Crystal  Space group  System  Functional  Computed minimum direct band gap [eV]  observed
CaC2N2Se2  C2/c  +2.4% uniaxial deformation along [010]  PBEsol+D3(BJ)  3.029  -
Ca4AsP11  P1  under biaxial strain of +2% in the (100) plane  DSH  2.061  -
CsTlCu2Br3Cl  P1  under biaxial strain of -2.4% in the (001) plane  r2SCAN+D4  2.992  -
zinc monoxide  P3m1  -  RS-DDH  2.823  ZnO (P63mc): band gap = 3.4 eV
Cs2YSbTe4  P2/m  -  HSE06 hybrid DFT  1.832  -
ZnAl2GeN4  I-42m  -  DD-RSH-CAM  4.950  -
AlBN2  P3m1  -  HSEsol  6.545  -
Si2N2O  Cmc21  +1.12% shear strain between [001] and [100]  r2SCAN0  7.642  -